Calculated properties

At the PBE0 level, monoclinic AlIn₃P₂As₂ (space group Pm) shows a calculated energy band gap of 1.9 eV.
According to mBJ, tetragonal HfGeSi₄N₈ (space group I4̄) has a calculated energy band gap of 3.5 eV.
According to HSE06@PBE, orthorhombic InGa₂AlP₄ (space group Aem2) has a calculated energy band gap of 2.3 eV.
At the HSE06@PBE level, trigonal NaSbTe₂ (space group P3m1) shows a calculated energy band gap of 0.7 eV. Measurements on NaSbTe2 (alloy, Fm-3m) find a band gap of 0.47 eV.
At the HSE06@PBE level, rock-salt GaN (space group Fm-3m) shows a calculated energy band gap of 1.6 eV. In experiments on GaN (2H, P63mc), the band gap is 3.4 eV.
At the HSE level, the (110) surface of zinc-blende CuCl (space group F4̄3m) (5.6 Å film) shows a calculated energy band gap of 3.0 eV. In experiments on bulk CuCl (γ, F-43m), the band gap is 3.39 eV.
At the GGA-PBEsol level, the (10-10) surface of hexagonal diamond Si (space group P63/mmc) (10.0 Å film, hydrogen-capped) shows a calculated energy band gap of 0.7 eV. When bulk Si (4-layer polytype, P63/mmc) is measured, the band gap is 1.2 eV (optical transmission).
According to HSE06@PBE, monoclinic Zn₂GeSiN₄ (space group Pc) has a calculated energy band gap of 4.0 eV.
At the r²SCAN level, Zn2CdSb2P4 (space group P-42m) shows a calculated energy band gap of 0.0 eV.
According to r²SCAN, orthorhombic HfZrN (space group Cmmm) has a calculated energy band gap of 0.0 eV.
According to HSE06@PBE, the (001) surface of monoclinic HfO2 (space group P21/c) (10.6 Å film) has a calculated energy band gap of 6.1 eV. In experiments on bulk HfO2 (monoclinic, P21/c), the band gap is 5.8 eV.
At the B3LYP level, ferroelectric LiNbO₃ (space group R3c) shows a calculated energy band gap of 5.3 eV. Experimentally, it has a band gap of 4.0 eV (approximate value).
According to r²SCAN, the (010) surface of orthorhombic ordered Sc₀.₈Al₀.₂N (space group Immm) (8.9 Å film) has a calculated energy band gap of 0.8 eV.
At the r2SCAN+rVV10 level, a free-standing 2D crystal of 1T-TiTe₂ (4 layers) shows a calculated energy band gap of 0.0 eV. In the lab, bulk TiTe2 (P-3m1) shows a band gap of 0 eV (metallic, no gap).
At the GGA-PBE level, tetragonal K₂La₂ZrSn₃O₁₂ (space group I4mm) shows a calculated energy band gap of 2.5 eV.
At the revPBE level, trigonal ordered Na₀.₅Li₀.₅S (space group P3m1) shows a calculated energy band gap of 1.2 eV.
According to LDA, the (112̄0) surface of trigonal In₂NP (space group P3m1) (5.7 Å film) has a calculated energy band gap of 0.5 eV.
According to GGA-PBE, the (110) surface of tetragonal Nb₂Cr₂CN (space group P4mm) (4.3 Å film) (remark: doubtful) has a calculated energy band gap of 0.0 eV.
According to GGA-PBEsol, rhombohedral InAlO₃ (space group R3c) has a calculated energy band gap of 2.6 eV.
According to optB88-vdW, tetragonal RhNiAl₂ (space group P4/mmm) has a calculated energy band gap of 0.0 eV.
According to GGA-PBE, the (100) surface of LaSbO4 (space group Pbcn) (8.1 Å film) has a calculated energy band gap of 2.5 eV.
At the HSE06@PBE level, the (010) surface of GaAl4AsSb4 (space group P1) (6.5 Å film) shows a calculated energy band gap of 0.7 eV.
At the HSE level, a sheet of ScSbSeTe2 (remark: doubtful: the step to a band edge, which was taken from another method's bands, may not hold here) shows a calculated energy band gap of 1.2 eV.
At the GGA-PBEsol level, rock-salt BaO shows a calculated energy band gap of 1.8 eV. In experiments on it, the band gap is 4.0 eV (rocksalt).
At the HSE06@PBE level, monoclinic Sn₃S₂Se₄ (space group Cm) shows a calculated energy band gap of 1.4 eV.
At the PBEsol+D3(BJ) level, a free-standing 2D crystal of monoclinic InAlS₃ (space group Cm) (2 layers) shows a calculated energy band gap of 1.1 eV.
At the LDA level, the (112̄0) surface of rhombohedral ordered Sn₂.₅Ge₀.₅C₂ (space group R3m) (7.5 Å film) shows a calculated energy band gap of 0.4 eV.
According to HSEsol, the (112̄0) surface of trigonal AlBN₂ (space group P3m1) (8.6 Å film) has a calculated energy band gap of 3.9 eV.
At the LDA level, a free-standing 2D crystal of monoclinic ordered Cd₀.₅Zn₀.₅Cl₂ (space group C2/m) (1 layer) shows a calculated energy band gap of 3.8 eV.
At the LDA level, a free-standing 2D crystal of monoclinic PdTa₂S₅Se (space group Cm) (1 layer) shows a calculated energy band gap of 0.0 eV.
According to GGA-PBEsol, the (001) surface of monoclinic ordered Hf₀.₅Ti₀.₅Si₂ (space group C2/m) (12.8 Å film) has a calculated energy band gap of 0.0 eV.
According to HSE06@PBE, the (112̄0) surface of rhombohedral Ga₂CS (space group R3m) (7.0 Å film) has a calculated energy band gap of 1.8 eV.